Computed values

Compound; Space group; Case; Method; Remark; Result; experimental value
CdHg2Zn3O6 (cadmium mercury zinc oxide); Cm; biaxial ε_∥ = +3%, (100) plane; DFT (LDA); -; "strain energy E_s 8.313 meV atom⁻¹; average in-plane stress (σ_xx + σ_yy)/2 (tensile > 0) 3.241 GPa"; -
AlTaO4 (aluminum tantalate); Cmc2_1; -; DFT-PBEsol; -; volume per atom 11.9 Å3/atom; AlTaO4 (C2/m): volume = 11.73 Å³/atom (diffraction)
HgZnSiSe2S2; P-4; biaxial ε_∥ = -3%, (110) plane; PBE+D3(BJ); -; m_e* 0.18 mₑ; -
CaPbS2 (calcium lead sulfide); R-3m; -; DFT-PBEsol; -; hole effective mass (harmonic mean over directions) 0.312 mₑ; -
ordered Mg0.5Hg0.5S; P-4m2; -; DFT-PBE; -; volume per atom 24.9 Å3/atom; -
InGaO3 (indium gallium oxide); R32; -; DFT-PBE; -; "lowest optical phonon frequency at Γ (imaginary shown as negative) 123.4 cm^-1; ⟨ε_∞⟩ 4.925; isotropically averaged refractive index n(λ → ∞) 2.219"; -
Ta3SbS10; P4mm; -; r2SCAN+rVV10; doubtful: it includes the strain energy of another functional's geometry; formation enthalpy -0.37 eV atom⁻¹; -
FeCoPdAu intermetallic; Pmmm; sheared by +4.5% between the [001] and [100] axes; EAM (force field); -; "strain energy E_s 6.472 meV atom⁻¹; τ 3.381 GPa"; -